Computed values

r²SCAN+D4 gives orthorhombic BC$_{6}$N [P222$_{1}$, orthorhombic] a cell volume per atom of 5.7 Å3/atom.

HSE06 gives hexagonal AsLiSr [P6$_{3}$/mmc, hexagonal] a calculated minimum direct energy gap of 1.95 eV.

r²SCAN+rVV10, averaged at 300 K gives orthorhombic ordered Sn$_{0.5}$Ge$_{0.5}$Se [Pmc2$_{1}$, orthorhombic] a ⟨m$_{h}$*⟩ of 0.53 m_e.

PBEsol with the coupling to phonons predicts that hexagonal Al$_{2}$Ba$_{2}$GeSi [P-6m2, hexagonal] has an electronic specific heat coefficient γ of 13.30 mJ/(mol K²).

GGA-PBEsol gives CaPdBi [F-43m] a phonon-limited electrical resistivity at 300 K in the lowest-resistivity direction of 28.55 μΩ cm, a resistivity anisotropy ρ$_{max}$/ρ$_{min}$ of 1.00, a resistivity due to phonon scattering at 77 K, calculated with Ziman's formula of 5.91 μΩ cm, a phonon-limited TCR at 300 K of 0.34 % per K, a Drude relaxation time at 300 K of 8.6 fs and a PBEsol plasma energy of 4.46 eV.

r²SCAN+rVV10 gives GaSe [P-6m2] a maximum eigenvalue of the hole effective-mass tensor of 1.60 m_e, a splitting between the top two valence bands at the VBM of 1.30 eV, a minimum interband spacing to the next-higher band over near-edge electron states of 0.04 eV, a minimum VB1–VB2 splitting over states near the VBM of 1.10 eV and an average in-plane electron effective mass of 0.25 m_e. In experiments on GaSe (P-6m2), the hole mass is 1.1 m_e (epsilon (AB stacking), in the basal plane, 85 K, ARPES).

r²SCAN gives RhTeBr [P42/mmc] a cell volume per atom of 26.8 Å3/atom.

r²SCAN predicts that trigonal BrLaN$_{2}$Th [P3m1, trigonal] has a cell volume per atom of 22.1 Å3/atom.